DFT results

compound & space group & case & method & remark & ω$_{max}$(Γ) [cm^-1] & measured \\
\hline
dhcp Al & P6$_{3}$/mmc, hexagonal & +1% biaxial strain in the (0001) plane & DFT-r2SCAN & without LO-TO splitting & 342 & - \\
magnesium titanium oxide MgTiO$_{3}$ & R3m, rhombohedral & - & rigid-ion Morse (force field) & without LO-TO splitting & 788 & MgTiO3 (R-3): highest zone-centre phonon 714 cm⁻¹ (powder, 293 K, Raman spectroscopy) \\
tungsten molybdenum silicide W$_{2}$MoSi$_{6}$ & C222, orthorhombic & +1.5% biaxial strain in the (100) plane & PET-OMAD-S (machine-learned potential) & without LO-TO splitting & 394 & - \\
titanium nickel silicide TiNiSi$_{2}$ & P4/mmm, tetragonal & +3% biaxial strain in the (001) plane & DFT (LDA) & without LO-TO splitting & 412 & - \\
Al$_{4}$PAsSb$_{2}$ & Ama2, orthorhombic & - & MACE-MPA-0 (machine-learned potential) & without LO-TO splitting & 385 & - \\
NbW & Cmmm & at 9 GPa & DFT-PBE & without LO-TO splitting & 244 & - \\
BaBF$_{4}$I & F-43m, cubic & - & DFT-PBE & without LO-TO splitting & 989 & - \\
SnGeC6 & P-42m & - & DFT-PBE & without LO-TO splitting & 965 & - \\